{"compound": "LiInSi2O6", "space_group": "C2/c", "method": "r²SCAN", "volume per atom [A^3/atom]": 11, "lab value": "volume 11.19 Å³/atom (diffraction)"}
{"compound": "rhombohedral MgRh2SnO6", "space_group": "No. 146", "method": "r²SCAN", "volume per atom [A^3/atom]": 11}
{"compound": "monoclinic Ta2Nb2In", "space_group": "No. 12", "method": "r²SCAN", "volume per atom [A^3/atom]": 19}
{"compound": "Y3Sc2Ge3", "space_group": "P63/mcm", "method": "r²SCAN", "volume per atom [A^3/atom]": 23}
{"compound": "monoclinic Ca3Ce2PaN6", "space_group": "No. 12", "method": "r²SCAN", "volume per atom [A^3/atom]": 16}
{"compound": "hexagonal TiNbSnB", "space_group": "No. 187", "method": "r²SCAN", "volume per atom [A^3/atom]": 16}
{"compound": "tetragonal CeIr2Ge2", "space_group": "No. 129", "method": "r²SCAN", "volume per atom [A^3/atom]": 18, "lab value": "volume 18.14 Å³/atom (diffraction)"}
{"compound": "rhombohedral ordered In0.4Ga0.6", "space_group": "No. 166", "method": "r²SCAN", "volume per atom [A^3/atom]": 22}
{"compound": "orthorhombic Sr3SbAs", "space_group": "No. 59", "method": "r²SCAN+rVV10", "volume per atom [A^3/atom]": 35}
{"compound": "Cr2Ir", "space_group": "Fd-3m", "method": "r²SCAN", "volume per atom [A^3/atom]": 12}
{"compound": "tetragonal Tl3ZnCl5", "space_group": "No. 140", "method": "r²SCAN+rVV10", "volume per atom [A^3/atom]": 27}
{"compound": "orthorhombic Pr3Ni2Ga2", "space_group": "No. 57", "method": "r²SCAN", "volume per atom [A^3/atom]": 22}
{"compound": "monoclinic Fe2Ni8Sn", "space_group": "No. 12", "method": "r²SCAN", "volume per atom [A^3/atom]": 12}
{"compound": "triclinic C6H12Cl2HgN4O3", "space_group": "No. 2", "method": "r²SCAN+rVV10", "volume per atom [A^3/atom]": 10, "lab value": "volume 10.76 Å³/atom (294 K, diffraction)"}
{"compound": "HfPdZn", "space_group": "P4/mmm", "method": "r²SCAN", "volume per atom [A^3/atom]": 17}
{"compound": "monoclinic C12H12Cl2CuN8O8", "space_group": "No. 12", "method": "r²SCAN+rVV10", "volume per atom [A^3/atom]": 10, "lab value": "volume 10.77 Å³/atom (296 K, diffraction)"}